First-principles data

* CdZnSeTe (Pmm2): GGA-PBE calculated minimum vertical band gap 0.464 eV
* HfTa2C3 (Immm), -1.5% biaxial strain in the (001) plane: LDA average volume per atom 10.8 A^3/atom
* AsSbSe₂Te (R3m): GW (G₀W₀@PBE) calculated minimum vertical band gap 0.458 eV
* ordered Hf₀.₅Zr₀.₅O₂ (R3̄m): GGA-PBE length of lattice vector a 3.603 Å, lattice constant c 17.65 Å, ρ 8.378 g/cc, mean NN distance 2.199 Å
* InAlSb2 (R3m): LDA average volume per atom 31.1 A^3/atom
* MoSSe, isolated sheet, biaxial in-plane strain ε = +1%: HSE06@PBE calculated minimum vertical band gap 2.173 eV
* MgZnHf₂O₆ (R3): PET-OMAD-S (machine-learned potential) average volume per atom 11.4 A^3/atom
* potassium hexafluorocobaltate(III) (Fm3̄m), ε_biax = +3% in the (001) plane: GGA-PBE largest atomic spin magnetic moment 3.209 Bohr magnetons
* silicon pyrophosphate (P6₃/m), ε_biax = +1% in the (0001) plane: LDA hole effective mass mh* harmonically averaged over directions 1.775 mₑ
* NiAs-type NiBi (P63/mmc), +2% uniaxial strain along [0001]: PET-OMAD-S (machine-learned potential) (remark: without LO-TO splitting) top zone-centre optical mode 192 cm-1
* CoPt (Pm3̄m): SevenNet-l3i5 (machine-learned potential) formation enthalpy 0.00 eV per atom [expt.: CoPt (P4/mmm): formation enthalpy -25 kJ/mol (thermochemical compilation)]
* magnesium selenate (Cmcm), constrained to the MgSO₄ lattice: LDA calculated Eg 3.06 eV
* ordered Si₀.₅Ge₂.₅N₄ (Cc), ε_biax = -1.6% in the (001) plane: GGA-PBEsol (remark: doubtful) hole effective mass mh* harmonically averaged over directions 1.646 mₑ
* ScYAl₂N₄ (P4/mmm): HSEsol calculated Eg 1.55 eV
* NaCl-type tin telluride, P = 1.5 GPa: r²SCAN length of lattice vector a 6.291 Å, ρ 6.571 g/cc, mean NN distance 3.146 Å, minimum first-shell coordination distance d_min of Sn 3.146 Å, maximum distance from Sn to its first-shell neighbors 3.146 Å, dilatation ΔV/V -3.107 % [expt.: SnTe (Fm-3m) at ambient pressure: density 6.5 g/cm³; SnTe (rock-salt, Fm-3m) at ambient pressure: a = 6.33 Å (300 K)]
* ordered Mg₀.₅Cd₀.₅Te (P3m1): GGA-PBE (remark: doubtful) static k value 9.7
* vanadium pentasulfide (P2/m), P = 1.5 GPa: LDA total magnetic moment per atom 0.11 μB/atom
* half-Heusler NiMnSb (F-43m), at 15 GPa: GGA-PBEsol calculated Eg 0.00 eV [expt.: NiMnSb (C1_b half-Heusler, F-43m) at ambient pressure: band gap 0 eV (metallic, no gap)]
* MnCo (Pm-3m): MEAM (force field) isotropic shear modulus μ (Hill approximation) 32.47 GPa, VRH Young's modulus 91.78 GPa, elastic modulus C11 181.3 GPa, elastic modulus C12 174.6 GPa, elastic modulus C44 92.63 GPa, ν_VRH 0.413
* Y₂InN₃ (P3̄m1), +1% axial strain in the [0001] direction: PET-OMAD-S (machine-learned potential) total energy per atom referenced to zero strain 1.072 meV/atom, σ (uniaxial, tension positive) 2.570 GPa
* Ti₂V₂Si₃Ge (Pm): r²SCAN DOS near EF (about ±0.2 eV) 0.632 states/eV per atom
* ordered GaP₀.₆₂₅As₀.₃₇₅ (Pm), ε_biax = +1.5% in the (100) plane: HSE06@PBE calculated minimum vertical band gap 1.506 eV
* CdZnW₂O₈ (P2), ε_biax = -1.5% in the (010) plane: GGA-PBEsol average volume per atom 11.7 A^3/atom
* TaNiAl₂ (I4/mmm): PET-OMat-S (machine-learned potential) elastic modulus C44 33.09 GPa, ν_VRH 0.407, longitudinal wave speed cL in a polycrystal 4.627 km s⁻¹, shear sound speed (polycrystalline) 1.829 km s⁻¹, Debye temperature ΘD from the average sound velocity 251.1 K
* low quartz (silica), -3% biaxial strain in (0001), no Poisson relaxation: GGA-PBEsol total energy per atom referenced to zero strain 7.334 meV/atom, average of the two in-plane principal stresses (tension taken as positive) -2.752 GPa
* Ga3AlN4 (P3m1): GGA-PBE softest optical mode frequency at q = 0 (negative if unstable) 108.5 cm-1, average high-frequency dielectric constant 5.536, orientationally averaged refractive index in the long-wavelength limit 2.353, birefringence (ne − no) 0.035
* AuCrO₂ (R3̄m), constrained to the AgCrO₂ lattice: r²SCAN total magnetic moment per atom 0.75 μB/atom
* Ca₂OF₂ (Cmmm), P = 3 GPa: PBE+D3 (remark: doubtful) hole effective mass mh* harmonically averaged over directions 2.614 mₑ
* KLiTa₂O₆ (R3), ε_biax = +1.5% in the (0001) plane: GGA-PBEsol length of lattice vector a 5.625 Å, lattice constant c 13.83 Å, ρ 6.623 g/cc, mean NN distance 2.023 Å, minimum first-shell coordination distance d_min of O 1.912 Å, relative change in the (0001) interplanar spacing -0.414 %
* LuYTa2O8 (C2): GGA-PBE (remark: doubtful) CBM effective mass 1.44 mₑ
* Sn₄SSeTe₂ (Pm), ε_biax = +1.6% in the (001) plane: r²SCAN calculated Eg 0.70 eV
* Al₂NP (R3m), ε_biax = +1.5% in the (0001) plane: revPBE average volume per atom 15.9 A^3/atom